{"formula": "+1.5% strained surface of H3CO–Si(O)(O)–CH2–Si–Cl dimers", "xc": "r2SCAN ΔSCF with a full core hole", "O 1s shift [eV]": 0.01, "Si 2p shift of the left atom [eV]": 2.77}
{"formula": "Te3I", "sg": "#166", "xc": "r2SCAN+rVV10", "volume [Å³/atom]": 34.4}
{"formula": "PbLi4S4", "sg": "#121", "xc": "r2SCAN+rVV10", "energy of formation [eV/atom]": -0.92}
{"formula": "Si: silicon with 3 O and 1 H added, in charge state +1, structure 772f5d", "xc": "PBEsol", "energy from the start [eV]": -0.33}
{"formula": "LuLaGe(001)", "sg": "#129", "xc": "r2SCAN+rVV10", "surface energy [J/m2]": 0.79}
{"formula": "La2GeI2", "sg": "#166", "xc": "r2SCAN+rVV10", "volume [Å³/atom]": 37.6, "experiment": "volume 37.51 Å³/atom (diffraction)"}
{"formula": "La2CuNbO6", "sg": "P21/c", "xc": "an optimally tuned hybrid with spin-orbit coupling", "computed band gap [eV]": 3.28}
{"formula": "TaOF2", "sg": "#65", "xc": "HSE06+D3", "computed band gap [eV]": 1.13}